First-principles data

Formula & Space group & System & measured & Theory & Remark & Result \\
\hline
MoN & P6₃/mmc, #194 & - & MoN (P63mc): volume 10.01 Å³/atom (diffraction) & PET-OMat-S (machine-learned potential) & - & volume per atom 10.1 A^3/atom \\
ordered HfSn₀.₅Si₀.₅O₄ & I4̄m2, #119 & Ge substituting for Si (Ge(Si)), sublattice concentration 1/4 & - & HSE06@PBE & - & calculated largest spacing between adjacent energy levels near the Fermi level 5.142 eV; calculated E_gap (HOMO-LUMO) 5.142 eV \\
SnSi5 & I-4m2 & - & - & PET-MAD-S 1.6 (machine-learned potential) & - & incompressibility 77 GPa \\
ordered In₀.₂₅Ga₀.₂₅Al₀.₅P & Pm, #6 & neutral In interstitial (Inᵢ), 32-atom host supercell & - & PBEsol & - & displacement d_max of the most displaced host atom 2.878 Å \\
Pb3ZrHfTiO9 & Pm & - & - & optB86b-vdW & doubtful: it includes the strain energy of another functional's geometry & formation energy per atom -2.68 eV/atom \\
IrRu & R3̄m, #166 & Ag substituting for Ru (Ag(Ru)), sublattice concentration 1/16 & - & PET-OMAD-S (machine-learned potential) & - & substitutional energy 1.34 eV \\
B19 PtTi (001) surface & Pmma, #51 & thickness t = 14.5 Å & - & MACE-MPA-0 (machine-learned potential) & - & E_surf 1.69 J/m2 \\
CuFe₂NPd & P4/mmm, #123 & - & - & PBE & doubtful: the cell and its end members may not have kept one structure & excess enthalpy over a mechanical mixture of Pm3̄m Cu₃PdN and Pm3̄m Fe₃PdN 24.27 meV per atom \\
LaY3O6 & Cm & (010) surface, 7.3 Å film & - & PBE & - & conduction band minimum below the vacuum level 1.29 eV \\
GaP & R-3m & neutral P vacancy, 28-atom cell, P-rich & - & LDA & doubtful: it includes the strain energy of another functional's geometry & ΔE_f 2.85 eV \\
BaCu2S2 & I4/mmm & - & BaCu2S2 (α, Pnma): band gap 2.3 eV & PBEsol & - & calculated E_g^dir 0.337 eV \\
ordered ScGa₀.₅Al₀.₅S₃ & R3, #146 & - & - & PBEsol & - & a-axis lattice constant 6.291 Å; unit cell dimension c 16.77 Å \\
ordered Zr₀.₅Ti₀.₅O₂ (100) surface & Pmma, #51 & thickness t = 7.8 Å & - & r2SCAN0 & - & ionization potential (IP) 8.35 eV \\
O₂Si (010) surface & Pna2₁, #33 & thickness t = 14.2 Å & bulk O2Si (amorphous, fused silica): band gap 9.0 eV (298 K) & HSEsol & - & calculated electronic band gap 5.35 eV \\
ordered Ta₀.₅Nb₀.₅Sb & P1, #1 & Ti substituting for Ta (Ti(Ta)) (site 3 of 4), 12.5% Ti doping & - & PBEsol & - & a-axis lattice constant 6.583 Å; lattice parameter b 7.378 Å; unit cell dimension c 8.274 Å; mean dopant–neighbour distance over the 6 closest atoms 2.752 Å; per-atom volume change ΔV/V_0 -0.147 % \\
ordered GeS₀.₅Se₀.₅ & P2₁/m, #11 & 2D sheet, thickness 1 layer & GeS0.5Se0.5 (alloy, Pnma): ionisation energy 5.6 eV (XPS) & LDA & - & ionization potential (IP) 4.45 eV \\
ordered Ge₁.₅Si₁.₅N₄ & P6̄, #174 & neutral Si-on-Ge antisite defect (Si(Ge)), 28-atom cell, chemical potentials of the pure elements & - & PW91 & doubtful: it includes the strain energy of another functional's geometry & ΔE_f -2.60 eV \\
Al5InN6 & P2/m & - & - & HSE06 & - & calculated largest spacing between adjacent energy levels near the Fermi level 4.778 eV; calculated E_gap (HOMO-LUMO) 4.778 eV \\
C15 CaRh₂ & - & Ni substituting for Rh (Ni(Rh)), sublattice concentration 1/16 & - & PBE & - & substitutional energy 0.11 eV \\
In2AlAs3 & I-4m2 & - & - & r2SCAN & - & calculated electronic band gap 0.57 eV \\
hexagonal close-packed Ti & - & neutral H at an interstitial site (Hᵢ), 36-atom host supercell & - & r2SCAN & - & displacement d_max of the most displaced host atom 0.039 Å \\
ScAuGe & P63mc & - & - & rSCAN & doubtful: the average over energy may be far from the value at the Fermi level itself, and can even change the other way & density of states within about 0.4 eV of the Fermi energy 0.385 states/eV per atom \\
rock-salt CdS & Fm-3m & (110) surface, 13.3 Å film & - & WC & doubtful: it includes the strain energy of another functional's geometry & E_surf 0.72 J/m2 \\
ZrTi2N3 & P-3m1 & - & - & PET-OMat-S (machine-learned potential) & - & volume per atom 10.5 A^3/atom \\